Calculated properties

Formula & Symmetry & System & Theory & Remark & Result & experiment \\
\hline
W7PoO24 & P1 & - & r2SCAN+U & - & net spin moment 0.00 Bohr magnetons per atom & - \\
Ge2Si17 & R3 & - & DD-RSH-CAM with spin-orbit coupling & - & computed band gap 1.04 eV & - \\
intermetallic Ta4NbWRe4 & I4/mmm & (114) surface plane & r2SCAN & - & γ_surf 3.76 J m⁻² & - \\
barium gold germanide Ba2Au12Ge7 & P-3 & (0001) surface plane & r2SCAN & perhaps lowered by a distortion & γ_surf 0.63 J m⁻² & - \\
strontium hafnium nitride Sr2Hf6N9 & P-31m & - & r2SCAN & - & average volume per atom 13.9 Å³/atom & - \\
scandium gallium telluride Sc4GaTe3 & P2/c & - & r2SCAN & - & ρ 5.32 g/cm^3; energy above the lowest-energy combination of other phases 29 meV per atom; cohesive energy 4.39 eV atom⁻¹; DOS at E_F 0.37 per eV per atom & - \\
CsCu3O2 & P-3m1 & - & r2SCAN+rVV10 & - & average volume per atom 20.1 Å³/atom & volume = 21.65 Å³/atom (diffraction) \\
FeGe16Si6O48P & P1 & (1-10) surface plane & r2SCAN & may be polar & γ_surf 1.29 J m⁻² & - \\
copper(III) oxide (Cu2O3) & Fdd2 & - & r2SCAN+U+rVV10 & - & ρ 6.00 g/cm^3 & - \\
LuNi3B2 & Cmmm & (101) surface, no spin & r2SCAN & - & electron work function 4.15 eV & - \\
silver perrhenate (AgReO4) & I41/a & cadmium on the silver site (Cd_Ag) & a hydrogen-like model (on r2SCAN+rVV10's band mass) & a hydrogen-like estimate & dopant donor level below the CBM (HSE06) 0.23 eV; deepest defect level from the nearest band edge (HSE06) 0.23 eV & - \\
Li2Mg2Hf3N6 & R-3m & - & r2SCAN & - & computed band gap 1.73 eV & - \\